Q: What does GFN1-xTB (tight binding) give for Ge in Ia-3?
A: The cell volume per atom is 23 Å3/atom.
As measured, Ge (Fd-3m) has a volume of 22.63 Å³/atom (298 K, diffraction).

Task: estimate the BLYP result for AlIn$_{2}$O$_{6}$Sc in R3.
Answer: cell volume per atom 12 Å3/atom

Q: What does r2SCAN meta-GGA give for L12 Pd3Pt in Pm-3m?
A: The cell volume per atom is 15 Å3/atom.

Task: estimate the r2SCAN meta-GGA result for Al$_{4}$AsP$_{2}$Sb in Pm.
Answer: cell volume per atom 23 Å3/atom

Q: What does rigid-ion Morse (force field) give for Ge$_{3}$O$_{8}$Si in P2?
A: The cell volume per atom is 9 Å3/atom.

Task: estimate the DFT-LDA result for Bi$_{3}$Se$_{4}$ in R-3m.
Answer: cell volume per atom 28 Å3/atom
In experiments on it, the volume is 29.67 Å³/atom (diffraction).

Q: What does r2SCAN meta-GGA give for hexagonal tungsten trioxide in P6/mmm?
A: The cell volume per atom is 15 Å3/atom.
Experiment gives it a volume of 14.99 Å³/atom (diffraction).

Task: estimate the PET-OMat-S (machine-learned potential) result for Na$_{2}$Pt in P6$_{3}$/mmc.
Answer: cell volume per atom 22 Å3/atom

Task: estimate the DFT (PBE) result for rhombohedral lanthanum gallate.
Answer: cell volume per atom 12 Å3/atom
Measurements on it find a volume of 11.91 Å³/atom (diffraction).

Q: What does DFT (PBE) give for L12 ScPt3 in Pm-3m?
A: The cell volume per atom is 16 Å3/atom.
As measured, ScPt3 (Pm-3m) has a volume of 15.50 Å³/atom (diffraction).

Task: estimate the DFT (PBEsol) result for BeMgO$_{2}$ in P3m1.
Answer: cell volume per atom 9 Å3/atom

Task: estimate the DFT (PBE) result for Bi$_{2}$Se$_{3}$Sn in Immm.
Answer: cell volume per atom 28 Å3/atom

Q: What does DFT (PBE) give for Cd$_{5}$MgO$_{6}$ in P3m1?
A: The cell volume per atom is 16 Å3/atom.

Task: estimate the MACE-MPA-0 (machine-learned potential) result for Au$_{2}$Cs$_{5}$Ge$_{8}$Rb in Pm.
Answer: cell volume per atom 37 Å3/atom

Task: estimate the r2SCAN meta-GGA result for NiRuSi$_{4}$ in P4/mmm.
Answer: cell volume per atom 14 Å3/atom

Task: estimate the PET-OMat-S (machine-learned potential) result for NiSn$_{4}$ in Ccce.
Answer: cell volume per atom 23 Å3/atom

Task: estimate the rigid-ion Morse (force field) result for GeO$_{8}$Sn$_{3}$ in I-42m.
Answer: cell volume per atom 11 Å3/atom

Q: What does r2SCAN meta-GGA give for zinc-blende GeSn?
A: The cell volume per atom is 29 Å3/atom.

Q: What does DFT (PBEsol) give for InAlB2Sb4 in Cm?
A: The cell volume per atom is 24 Å3/atom.

Task: estimate the PET-MAD-S 1.6 (machine-learned potential) result for K$_{8}$PSb$_{5}$ in Cm.
Answer: cell volume per atom 38 Å3/atom

Q: What does MACE-MPA-0 (machine-learned potential) give for monoclinic aluminum niobate?
A: The cell volume per atom is 12 Å3/atom.

Task: estimate the r2SCAN meta-GGA result for GaIn$_{3}$N$_{4}$ in Cm.
Answer: cell volume per atom 14 Å3/atom

Q: What does PET-OMat-S (machine-learned potential) give for As$_{2}$CCa$_{2}$Y$_{2}$ in P-6m2?
A: The cell volume per atom is 26 Å3/atom.

Q: What does GFN1-xTB (tight binding) give for Co2Ni3Si10 in Immm?
A: The cell volume per atom is 14 Å3/atom.

Task: estimate the SevenNet-l3i5 (machine-learned potential) result for CoRh in P-6m2.
Answer: cell volume per atom 13 Å3/atom

Q: What does MACE-MPA-0+D3(BJ) (machine-learned potential) give for Li$_{2}$NbO$_{6}$Sb in R-3?
A: The cell volume per atom is 11 Å3/atom.

Task: estimate the DFT (PBEsol) result for GeSi in R-3m.
Answer: cell volume per atom 21 Å3/atom

Task: estimate the DFT (PBEsol) result for CoFe$_{5}$Mn$_{2}$ in C2/m.
Answer: cell volume per atom 11 Å3/atom

Q: What does PET-OMat-S (machine-learned potential) give for CGe$_{2}$Si$_{3}$ in P3m1?
A: The cell volume per atom is 18 Å3/atom.

Q: What does PBE+D3(BJ) give for Cu2WS2Se2 in Cmm2?
A: The cell volume per atom is 22 Å3/atom.

Q: What does PBE+D3(BJ) give for Sb$_{2}$S$_{3}$ (antimony trisulfide) in Pnma?
A: The cell volume per atom is 23 Å3/atom.
In the lab, Sb2S3 (Pnma) shows a volume of 24.25 Å³/atom (diffraction).

Task: estimate the DFT (PBEsol) result for NiAsO3 in R3m.
Answer: cell volume per atom 11 Å3/atom